Ga$_2$In$_3$N$_6$Sc (space group C2/m) | DFT-LDA | volume 11.0 Å³ per atom
Sn3Ge3N8 (space group Pm) | HSE06@PBE | computed smallest direct gap 2.050 eV
tetragonal SmNiFeIn₂ (space group I4̄m2) | DFT (PBEsol) | density 8.070 g/cm³ | mean distance to the nearest neighbour 2.699 Å | lattice constant a 4.232 Å | lattice constant c 11.36 Å | mean distance from the In site to its 4 nearest neighbours 2.544 Å
NbWTi2O8 (space group Immm), +3% uniaxial strain along [100] | r2SCAN meta-GGA | computed band gap 0.00 eV
wurtzite gallium(III) phosphide, P = 1.5 GPa | PET-MAD-S 1.6 (machine-learned potential) (remark: doubtful: it includes the strain energy of another functional's geometry) | enthalpy relative to the P63/mmc structure -532.1 meV/atom
TaW (space group Cmmm), uniaxially strained by +3% along [010], zero transverse strain | EAM (force field) | energy relative to the unstrained cell 17.92 meV/atom | uniaxial stress, positive in tension 11.10 GPa
InN$_4$Sc$_2$Y (space group I-4m2) | WC | hole mass (harmonic mean over directions) 0.386 m_e
O$_6$PbSn$_2$Sr (space group P4/mmm) | DFT (PBE) | electron effective mass 0.18 electron masses
rutile-type silicon dioxide | r2SCAN meta-GGA (remark: doubtful: it includes the strain energy of another functional's geometry) | formation energy -2.91 eV per atom; vs measured: formation enthalpy -874.4 kJ/mol (stishovite, 298 K)
O$_6$Pb$_2$SnTi (space group P4mm) | DFT (PBE) | shear modulus (Hill average) 29.72 GPa | Young's modulus (Hill average) 78.20 GPa | elastic constant C11 174.9 GPa | elastic constant C12 92.15 GPa | elastic constant C13 53.26 GPa | elastic constant C33 52.41 GPa
molybdenum mononitride (space group P6$_3$/mmc), biaxially strained by -2% in the (0001) plane | DFT (PBEsol) | computed band gap 0.00 eV; vs measured: unstrained MoN (P63mc): band gap 0 eV (a metal, no gap)
ordered Cd$_{0.75}$Zn$_{0.25}$S (space group P3m1), +2.4% biaxial strain parallel to (0001), zero out-of-plane strain | DFT (PBE) | hole mass (harmonic mean over directions) 0.332 m_e | energy relative to the unstrained cell 10.60 meV/atom | mean in-plane stress, positive in tension 2.680 GPa
AlAsIn$_2$Sb$_2$ (space group Cm) | DFT (PBEsol) | formation energy -0.14 eV per atom
CMoNNb (space group Pmm2) | DFT (PBE) | computed band gap 0.00 eV
4H-silicon carbide, starting from the P63mc structure | rev-vdW-DF2 | energy relative to the R3m structure 0.56 meV/atom
CaHfNi2C2 (space group P-4m2), -2% biaxial strain in the (001) plane | DFT (PBE) | computed band gap 0.00 eV